Computed values

| compound | space group | case | theory | result | expt. |
|---|---|---|---|---|---|
| Cs2HgBiF6 | Fm-3m, no. 225 | - | PBEsol | Fermi-level density of states 0.345 states/eV per atom | - |
| VNiCu | Imm2, no. 44 | +1.5% [001] uniaxial strain | PBEsol | Fermi-level density of states 0.689 states/eV per atom; ⟨vF⟩ 3.423 10⁵ m/s; strain energy 1.971 meV per atom; σ_uniaxial (tensile > 0) 3.655 GPa | - |
| TaZn2 | Fd-3m, no. 227 | +1% [111] uniaxial strain | LDA (VWN) | Fermi-level density of states 0.395 states/eV per atom | - |
| ordered Hf0.25Zr0.75N | P4/mmm, no. 123 | - | LAK | Fermi-level density of states 0.303 states/eV per atom | - |
| rock-salt HfN | - | - | PBEsol | Fermi-level density of states 0.303 states/eV per atom; ⟨vF⟩ 11.03 10⁵ m/s; modulus of rigidity (Hill average) 168.6 GPa; modulus of elasticity (Hill average) 422.6 GPa; elastic tensor component C12 109.7 GPa; elastic tensor component C44 123.9 GPa | shear modulus = 174 GPa (rock salt), Young's modulus = 530 GPa (fcc), C12 = 119 GPa (rock salt), C44 = 150 GPa (295 K, neutron scattering) |
| HfMoP2 | Imm2, no. 44 | - | revTPSS | Fermi-level density of states 0.147 states/eV per atom | - |
| ZnFeO2 | P4/mmm | - | PBE | Fermi-level density of states 0.604 states/eV per atom; ⟨vF⟩ 2.127 10⁵ m/s; electron spin polarization in an energy window around EF -96.12 %; largest atomic spin magnetic moment 3.569 μ_B | - |
| NbMo | Cmmm | - | PBE | Fermi-level density of states 0.610 states/eV per atom; ⟨vF⟩ 7.843 10⁵ m/s; modulus of rigidity (Hill average) 73.83 GPa; modulus of elasticity (Hill average) 198.7 GPa; VRH Poisson's ratio 0.346; longitudinal acoustic velocity (polycrystalline average) 5.796 km/s | - |